Calculated properties

* B2 InPd, uniaxial strain ε = +1.6% along [110]: mBEEF density of states within about 0.2 eV of the Fermi energy 0.308 states/eV per atom, average band velocity magnitude at E_F 11.19 10⁵ m/s, E_strained − E_unstrained 1.105 meV per atom, uniaxial stress σ (positive in tension) 1.780 GPa
* CaCo2P2 (I4/mmm): HSE density of states within about 0.2 eV of the Fermi energy 0.280 states/eV per atom, spin polarisation in the vicinity of the Fermi level 9.87 %, largest single-site spin moment (m_max) 0.963 μB; vs experiment: ordered moment 0.32 μB (for Co, by neutron diffraction, on a powder)